Calculated properties

We ran GFN1-xTB (tight binding) on rock-salt AlAs [Fm-3m] and found that its Voigt–Reuss–Hill shear modulus is 35.07 GPa, its modulus of elasticity (Hill average) is 93.18 GPa and its relative total energy (P63/mmc phase taken as zero) is -43.37 meV per atom. In the lab, AlAs (F-43m) shows a shear modulus of 44 GPa and a Young's modulus of 116 GPa.

When ZnVO3 [Cmcm] is calculated with r2SCAN, the heat of formation is -2.26 eV atom⁻¹.

We ran SevenNet-0 (machine-learned potential) on Ga₂In₂SiO₈ [C2/m, monoclinic] and found that its lowest ω_opt(Γ) (< 0 if imaginary) is -119.9 cm⁻¹.

When hcp Co is calculated with r2SCAN, the near-Fermi-level density of states (DOS, window half-width ≈ 0.2 eV) is 0.724 states/eV per atom, the near-E_F spin polarization is -68.42 % and the highest spin moment of any atom is 1.913 μ_B. In experiments on Co (P63/mmc), the ordered moment is 1.71 μB (powder, for Co).

We ran PBE+D4 on GaLiCs₂Br₆ [P4/mmm, tetragonal] (remark: doubtful: so small a gap may close between the k-points) and found that its computed band gap is 0.03 eV.

When Mo₂HfN₃ [P6̄m2, hexagonal] (+3% biaxial strain in the (10-10) plane, other dimensions held) is calculated with PBE, the mean nearest-neighbour (NN) spacing is 2.249 Å, the d_min(Mo–first shell) is 2.229 Å and the longest Mo bond length in the first coordination shell is 2.260 Å.

We ran PW91 on VWCN [R3m] (-1% uniaxial strain along [0001]) and found that its near-Fermi-level density of states (DOS, window half-width ≈ 0.2 eV) is 0.474 states/eV per atom, its average band velocity magnitude at E_F is 4.261 10⁵ m/s, its strain-induced change in total energy is 1.032 meV per atom and its axial stress under uniaxial loading (tensile positive) is -3.291 GPa.

When ordered In₀.₈Al₀.₂Sb₀.₄As₀.₆ [R3m, rhombohedral] is calculated with r2SCAN+D3(BJ), the atomic volume is 29.5 Å^3/atom.

When NbBiSr₂O₆ [Pmm2, orthorhombic] (on the lattice of Ba2BiNbO6) is calculated with HSE06@PBE, the computed smallest valence-to-conduction band gap at the same k-point is 3.225 eV.

When Sn5C3 [Pmm2] is calculated with PET-MAD-S 1.6 (machine-learned potential), the Voigt–Reuss–Hill shear modulus is 45.69 GPa and the modulus of elasticity (Hill average) is 117.9 GPa.

When rutile TiO₂ (on the lattice of MoO2) is calculated with TPSS, the computed band gap is 1.66 eV. In experiments on unstrained TiO2 (rutile, P42/mnm), the band gap is 3.0 eV.

When ordered Nb₀.₅Ta₀.₅O₂ [Pmn2₁, orthorhombic] is calculated with PBEsol, the heat of formation is -2.65 eV atom⁻¹.

When CsBr [P6₃/mmc, hexagonal] is calculated with PBE+D4+SOC (remark: doubtful: it includes the strain energy of another functional's geometry), the relative energy (rocksalt phase = 0) is 65.38 meV per atom.

We ran PET-OMAD-S (machine-learned potential) on InTaC2 [P63mc] and found that its heat of formation is 0.51 eV atom⁻¹.

When NiFe₄ [C2/m, monoclinic] (+3% biaxial strain in the (100) plane, other dimensions held) is calculated with PBE, the mean nearest-neighbour (NN) spacing is 2.523 Å, the d_min(Fe–first shell) is 2.522 Å and the longest Fe bond length in the first coordination shell is 2.678 Å.

When NaO₄I [I4₁/a, tetragonal] (+2.4% uniaxial strain along [110]) is calculated with AM05, the computed smallest valence-to-conduction band gap at the same k-point is 1.977 eV.

We ran optB88-vdW on NbZr₂HfO₈ [I4̄2m, tetragonal] (remark: doubtful) and found that its near-Fermi-level density of states (DOS, window half-width ≈ 0.4 eV) is 0.336 states/eV per atom.

When CsCl-type CoHf is calculated with PBEsol, the near-Fermi-level density of states (DOS, window half-width ≈ 0.2 eV) is 0.987 states/eV per atom and the highest spin moment of any atom is 0.725 μ_B.

We ran GFN1-xTB (tight binding) on SnSiGe2 [P3m1] (+3% biaxial strain in the (0001) plane, other dimensions held) and found that its strain-induced change in total energy is 19.11 meV per atom and its half-trace of the in-plane stress tensor (compression negative) is 3.654 GPa.

When CrNiTe2 [P-3m1] (+1.5% uniaxial strain along [11-20]) is calculated with PBE, the magnetic moment is 0.67 μB/atom.

When ordered Si₀.₅Ge₀.₅ [R3m, rhombohedral] (+2.4% biaxial strain in the (0001) plane) is calculated with Tersoff (force field), the atomic volume is 22.1 Å^3/atom.

When In3TeSeS [Cm] (+2% biaxial strain in the (100) plane) is calculated with HSE06 (remark: doubtful: the step to a band edge, which was taken from another method's bands, may not hold here), the computed band gap is 0.99 eV.

We ran HSEsol on ordered In₀.₅Ga₀.₅Te [P6₃mc, hexagonal] and found that its computed band gap is 0.57 eV.

When orthorhombic ZnGeN2 [Pna21] (+1% biaxial strain in the (001) plane) is calculated with PBE, the longest Zn bond length in the first coordination shell is 2.090 Å and the out-of-plane strain normal to (001) is -0.457 %.

We ran r2SCAN on SnGeSi [Pmm2] (+1.5% uniaxial strain along [001], other dimensions held) and found that its near-Fermi-level density of states (DOS, window half-width ≈ 0.4 eV) is 0.076 states/eV per atom, its strain-induced change in total energy is 1.789 meV per atom and its axial stress under uniaxial loading (tensile positive) is 1.592 GPa.

We ran PBE on VWS₄ [P6̄m2, hexagonal] (-1% biaxial strain in the (0001) plane) and found that its magnetic moment is 0.12 μB/atom.

We ran PBE+U on LiAgMnF6 [P-3] and found that its magnetic moment is 0.33 μB/atom.

When VInC₂ [P6₃mc, hexagonal] is calculated with PBEsol, the m_h* (harmonic average over directions) is 0.688 m0.

When gamma-Sn₃N₄ is calculated with HSE06@PBE, the computed band gap is 1.21 eV. Measurements on Sn3N4 (Fd-3m) find a band gap of 1.6 eV (powder, soft X-ray absorption and emission spectroscopy).

We ran PBE on Ni₂Co₃Si₁₀ [R3̄m, rhombohedral] (-1.6% biaxial strain in the (11-20) plane) and found that its near-Fermi-level density of states (DOS, window half-width ≈ 0.4 eV) is 0.240 states/eV per atom, its strain-induced change in total energy is 6.747 meV per atom and its half-trace of the in-plane stress tensor (compression negative) is -5.341 GPa.

When In₂CdSe₄ [I4̄2m, tetragonal] (-1.2% biaxial strain in the (001) plane) is calculated with PBEsol, the out-of-plane strain normal to (001) is 1.351 %.

When Nb4CN3 [Pm-3m] (on the lattice of Hf4CN3) is calculated with PET-OMat-S (machine-learned potential), the longitudinal wave speed c_L in a polycrystal is 6.927 km/s, the shear sound speed (polycrystalline) is 3.704 km/s and the Debye temperature Θ_D from the average sound velocity is 539.9 K.